Calculated properties

CdHgZn4S6 [P3m1, trigonal], neutral H_i, 36 atoms per supercell | sX-LDA | theoretical largest gap near E_F 1.116 eV | theoretical occupied-unoccupied gap 0.000 eV
Mg2PtGaO6 [R3], Ge substituting for Ga, 1 in 4 | OFR2 (remark: doubtful: it includes the strain energy of another functional's geometry) | energy of substitution -0.5 eV
Hg3ZnTe4 [I-42m, tetragonal], (100) face, 9.6 Å slab | r2SCAN+D3(BJ)-ATM (remark: doubtful: it includes the strain energy of another functional's geometry) | surface formation energy 0.5 J m-2
Zn4S3Se [R3m, rhombohedral], Cu_Zn (site 3 of 4), 1/16 substitution | MACE-MPA-0 (machine-learned potential) | energy of substitution 1.3 eV
MoO2, (111) film, about 8 Å thick, with S for the outermost O | DFT-HSE06 (remark: doubtful: the run may have ended in a false, metastable or unconverged electronic or spin state) | theoretical band gap 1.2 eV
In6AlSb7 [P1, triclinic], neutral Vac_In (site 4 of 6), 28 atoms per supercell | optB88-vdW | theoretical occupied-unoccupied gap 0.000 eV
SrMg5Pd2 [Immm, orthorhombic] | DFT-r2SCAN | E_form -0.4 eV per atom
Ge3Si [I-42d], (110) surface, 7.9 Å film, hydrogen-capped | DFT-HSE06 | theoretical band gap 1.8 eV
tetragonal AgGaS2, Pb_Ga, 1/16 substitution | r2SCAN+rVV10 | total magnetization of the cell 0.988 Bohr magnetons | maximum local spin moment 0.137 Bohr magnetons
YRhPdZn [F-43m], (110) surface, 4.5 Å film | DFT-r2SCAN | D(E) averaged from about 0.2 eV below to about 0.2 eV above E_F 0.409 states/eV per atom
GeS2 [P42/nmc], Br substituting for S, 1 in 16 | DFT (LDA) | energy of substitution 0.8 eV
AgAt [F-43m], (110) surface, 11.7 Å film | PET-MAD-S 1.6 (machine-learned potential) | surface formation energy 0.0 J m-2
Rb2CuVS4 [Fddd, orthorhombic] | MACE-MPA-0 (machine-learned potential) | volume per atom 28 Å³/atom [lab value: volume 26.55 Å³/atom (293 K, diffraction)]
CdCN2 [I-42d, tetragonal], (110) face, 3.4 Å slab | DFT-PBEsol | conduction band minimum below the vacuum level 2.9 eV
FrLi2As [Pmmn, orthorhombic] | BLYP | bulk modulus B_0 15 GPa
Mg2LaAs2 [P-3m1, trigonal], (10-11) face, 10.0 Å slab | DFT-HSE06 | theoretical band gap 0.0 eV
Al3B2P5 [Imm2, orthorhombic] | DFT-PBEsol | elastic Debye temperature θ_D 656.8 K
CrNiN2 [I-42d], (110) surface, 4.5 Å film | DFT-PBEsol | E_vac − E_F 4.8 eV
Ta3B2 [P4/mbm, tetragonal], Ir_Ta (6-fold site), 1/18 substitution | r2SCAN+rVV10 | D(E) averaged from about 0.4 eV below to about 0.4 eV above E_F 0.264 states/eV per atom
B-Nb2O5 [C2/c], Ga substituting for Nb, 1 in 8 | DFT-r2SCAN | total magnetization of the cell 2 Bohr magnetons | maximum local spin moment 0.787 Bohr magnetons
Ca3Au8Si3 [P-1, triclinic], Cu_Au (site 4 of 4), 1/16 substitution | SevenNet-l3i5 (machine-learned potential) | energy of substitution 0.3 eV
VO, (11-20) film, about 9 Å thick | DFT-PBEsol (remark: doubtful) | E_vac − E_F 3.6 eV
CdBeZnHgTe4 [I-4, tetragonal] | HSEsol | electron effective mass 0.12 m_e
CdSn5Te6 [C2/m, monoclinic], neutral Vac_Sn (site 2 of 3), 36-site supercell, all Δμ = 0 relative to the elemental phases | DFT-HSE06 (remark: doubtful: it includes the strain energy of another functional's geometry) | ΔE_f 0.9 eV